Computed values

At the PBEsol level, tetragonal Fe6 Mn1 Ni1 Pt2 (P4mm) (remark: doubtful) shows a density of electronic states g(E) within roughly 0.2 eV on either side of the Fermi level of 0.879 states/eV per atom, a spin polarization around the Fermi energy of -24.58 % and a largest local magnetic moment (spin contribution) of 2.788 Bohr magnetons.
According to PBE, a 2D form of Cl1 O1 Ti1 (biaxially strained in plane by +2.4%) has a density of electronic states g(E) within roughly 0.2 eV on either side of the Fermi level of 0.530 states/eV per atom.
At the MS2 level, monoclinic Ag2 Cu1 Sn1 (Pm) shows a density of electronic states g(E) within roughly 0.4 eV on either side of the Fermi level of 0.254 states/eV per atom.
According to PBE, monoclinic C5 Ta3 Ti2 (C2/m) has a density of electronic states g(E) within roughly 0.2 eV on either side of the Fermi level of 0.308 states/eV per atom.
According to PET-MAD-S 1.6+D3(BJ) (machine-learned potential), tetragonal As2 Ga1 In2 Sb1 (I-4m2) has a B0 of 55 GPa.
According to PBE+D3(BJ), hexagonal Nb1 S2 Se2 W1 (P-6m2) has a density of electronic states g(E) within roughly 0.2 eV on either side of the Fermi level of 0.471 states/eV per atom.
At the r2SCAN level, monoclinic Ge1 Li2 S3 (Cc) shows a calculated direct gap Eg,dir of 2.992 eV.
As measured, As1 Ga1 (F-43m) has a volume of 22.59 Å³/atom (diffraction). At the GFN1-xTB (tight binding) level, hexagonal As1 Ga1 (P63/mmc) shows a volume per atom of 19.8 Å³ per atom.
According to HSE06@PBE, calcite-type AlBO3 (R-3c) (+1.5% equibiaxial strain in (0001)) has a calculated direct gap Eg,dir of 8.030 eV.
According to PET-OMAD-S+D3(BJ) (machine-learned potential), orthorhombic Ga1 In2 N3 (Imm2) has a volume per atom of 13.8 Å³ per atom.
At the PET-OMat-S (machine-learned potential) level, hexagonal Al1 Mn6 Sn1 (P-6m2) (remark: not the ground state; without LO-TO splitting) shows a top zone-centre optical mode of 302 cm⁻¹.
In the lab, SnS (Pnma) shows a shear modulus of 23.11 GPa (polycrystal, 97% dense, ultrasonic speeds), a Young's modulus of 39.6 GPa (ultrasonic pulse echo) and a Poisson's ratio of 0.37 (ultrasonic pulse echo). According to LDA, α-SnS has a Hill shear modulus of 26.21 GPa, a modulus of elasticity (Hill average) of 65.16 GPa and a VRH Poisson's ratio of 0.243.